r2SCAN+D3(BJ)-ATM predicts that Sb(Sn) in cubic Ba2ZrSnO6 [Fm-3m, No. 225] (1 in 4) (remark: doubtful) has a total spin moment per cell of 0.407 Bohr magnetons and a max. atomic spin moment m_s of 0.072 Bohr magnetons.
PBEsol gives the (110) surface of NbP [I41md] (5.8 Å film) (remark: doubtful: it includes the strain energy of another functional's geometry) a surface energy of 2.49 J m⁻².
PBE+D3(BJ) gives monoclinic SbInSe2Te [Cm, No. 8] a D_calc of 6.375 g cm⁻³, a ⟨d_NN⟩ of 2.841 angstrom, a cell parameter a of 19.04 angstrom, a cell length b of 4.075 angstrom, a lattice parameter c of 7.070 angstrom and a β angle of the conventional unit cell of 97.28 deg.
PBE predicts that the (110) surface of RuCoZnGe [F-43m] (6.2 Å film) (remark: doubtful: it includes the strain energy of another functional's geometry) has a surface energy of 1.66 J m⁻².
LDA gives monoclinic BiSbTe3 [P2/m, No. 10] (remark: doubtful: it includes the strain energy of another functional's geometry) a formation energy of -0.14 eV/atom.
r2SCAN predicts that a neutral Ta vacancy in TaSnS2 [P63/mmc] (32-atom cell) has a density of states N(E) averaged over approximately E_F ± 0.4 eV of 0.312 states/eV per atom.
PBEsol gives a L11 NiCu(10-10) slab (5.7 Å film) a surface energy of 2.34 J m⁻².
PBE gives CdSnTe3 [R3m] a cell parameter a of 4.386 angstrom and a lattice parameter c of 27.81 angstrom.
rev-vdW-DF2 gives a sheet of PbSnO2Cl2 [Pc] (2 layers) a ⟨d_NN⟩ of 2.220 angstrom, a distance between the outermost atomic planes of 14.30 angstrom and a mean layer spacing of 8.363 angstrom.
r2SCAN gives a cubic tellurium(001) slab [Pm-3m, No. 221] (19.2 Å film) a density of states N(E) averaged over approximately E_F ± 0.2 eV of 0.594 states/eV per atom.
PBEsol gives neutral O(i) in C40 tungsten disilicide (27-atom cell) a largest displacement of a host atom of 0.338 angstrom.
Measurements on LaFe2Si2 (I4/mmm) find a = 4.059, c = 10.163 Å (powder X-ray diffraction). PBE predicts that tetragonal LaFe2Si2 [I4/mmm, No. 139] has a cell parameter a of 4.054 angstrom, a lattice parameter c of 9.919 angstrom, a D_calc of 6.250 g cm⁻³, a ⟨d_NN⟩ of 2.466 angstrom and a shortest interatomic distance of 2.282 angstrom.
PBE gives a (11-20) slab of LiSn2As2 (about 8 Å thick, with Ga for the outermost Sn) a density of states N(E) averaged over approximately E_F ± 0.2 eV of 0.275 states/eV per atom.
PBE gives the (100) surface of Pb2SnTiO6 [I4/m] (5.7 Å film) an E_vac − E_VBM of 4.49 eV.
HSE06 gives the (010) surface of SnGeSb2Te5 [Cm] (12.4 Å film) a calculated VBM–CBM gap of 0.88 eV.
PBEsol predicts that a neutral O interstitial in Na3Ag3O2I2 [P-4m2] (30-atom cell) has a largest displacement of a host atom of 0.495 angstrom.